Simulation summary

1. SrMoO₄(1 0 0) in Cmcm, slab thickness = 11.4 Å: HSE12 valence band maximum below the vacuum level 8.81 eV
2. SiSbSe₃, 2D slab: PBEsol valence band maximum below the vacuum level 5.36 eV
3. CsK2Sb in Fm-3m, (110) surface, 12.1 Å film: HSEsol valence band maximum below the vacuum level 2.72 eV [expt.: CsK2Sb (Fm-3m): ionisation energy = 2.1 eV (film)]
4. BaSr₂O₃(1 0 0) in Immm, slab thickness = 5.5 Å: HSE06 valence band maximum below the vacuum level 3.35 eV